Calculations on orthorhombic Pb$_2$ZnSSe$_2$ (#44) with GGA-PBEsol (remark: without LO-TO splitting) yield a highest Γ-point phonon frequency of 274 cm^-1.
With PET-OMat-S+D3(BJ) (machine-learned potential), we obtain for trigonal SbS (#164) (shear strain of +1.5% between the [11$\bar{2}$0] and [0001] directions) (remark: without LO-TO splitting) a highest Γ-point phonon frequency of 264 cm^-1.
With MACE-MPA-0 (machine-learned potential), we obtain for orthorhombic CoNiAg (#44) (fixed CoNiCu cell) (remark: without LO-TO splitting) a highest Γ-point phonon frequency of 310 cm^-1.
Calculations on B8 BaO ((11$\bar{2}$0) biaxial strain, ε$_∥$ = -3%, ε$_⊥$ = 0) with r2SCAN meta-GGA (remark: without LO-TO splitting) yield a highest Γ-point phonon frequency of 463 cm^-1. Experiment gives unstrained BaO (Fm-3m) a highest zone-centre phonon of 146 cm⁻¹ (infrared TO mode).